DFT results

RbCdCl₂F (space group P4/mmm)
functional: r2SCAN+rVV10
atomic volume: 23.9 Å^3/atom

YPdGa₄ (space group Cmcm)
functional: r2SCAN
atomic volume: 18.0 Å^3/atom

CuAlI₂Cl₂ (space group C2)
functional: r2SCAN+rVV10
atomic volume: 30.6 Å^3/atom

SnSbS2Br (space group P21/m)
functional: r2SCAN+rVV10
atomic volume: 30.2 Å^3/atom

Li₄RuSbO₆ (space group C2)
functional: r2SCAN
atomic volume: 9.4 Å^3/atom

Tl₂CeI₆ (space group R-3)
functional: r2SCAN+rVV10
atomic volume: 43.1 Å^3/atom

CdZnO₂ (space group P2₁)
functional: r2SCAN
atomic volume: 12.5 Å^3/atom

BaSrSn (space group Pnma)
functional: r2SCAN
atomic volume: 41.5 Å^3/atom

CaRh2Ge2 (space group P4/nmm)
functional: r2SCAN
atomic volume: 17.8 Å^3/atom

CH4AgClN2S (space group Pbca)
functional: r2SCAN+rVV10
atomic volume: 12.2 Å^3/atom
measured: volume 12.47 Å³/atom (100 K, diffraction)

RbGeH₂ (space group C2)
functional: r2SCAN+rVV10
atomic volume: 23.8 Å^3/atom

MgZr₃Ni₈ (space group R3m)
functional: r2SCAN
atomic volume: 13.5 Å^3/atom

TaMn3 (space group R-3m)
functional: r2SCAN
atomic volume: 13.9 Å^3/atom

C18H8B2N4O4 (space group P-1)
functional: r2SCAN+rVV10
atomic volume: 10.9 Å^3/atom
measured: volume 11.64 Å³/atom (173 K, diffraction)

K₃AsO₃S (space group R3c)
functional: r2SCAN
atomic volume: 21.5 Å^3/atom

LaCu₃Al₂ (space group Cmcm)
functional: r2SCAN
atomic volume: 17.4 Å^3/atom

BiCu₂Te₂ (space group P6₃/mmc)
functional: r2SCAN+rVV10
atomic volume: 23.8 Å^3/atom

Nb (space group P63/mmc)
functional: r2SCAN
atomic volume: 18.7 Å^3/atom
measured: Nb (Im-3m): volume 17.98 Å³/atom (diffraction)

MoNi3Pt4 (space group I4/mmm)
functional: r2SCAN
atomic volume: 13.6 Å^3/atom

SnV₂Cl₆ (space group C2/m)
functional: r2SCAN+U+rVV10
atomic volume: 24.6 Å^3/atom

CsIn₃Br₈ (space group P-3m1)
functional: r2SCAN+rVV10
atomic volume: 47.0 Å^3/atom

CaNiIr (space group Imma)
functional: r2SCAN
atomic volume: 16.4 Å^3/atom

Tl₂CuAsCl₆ (space group Fm-3m)
functional: r2SCAN
atomic volume: 24.6 Å^3/atom

BaMg₂Ni₉ (space group R-3m)
functional: r2SCAN
atomic volume: 13.8 Å^3/atom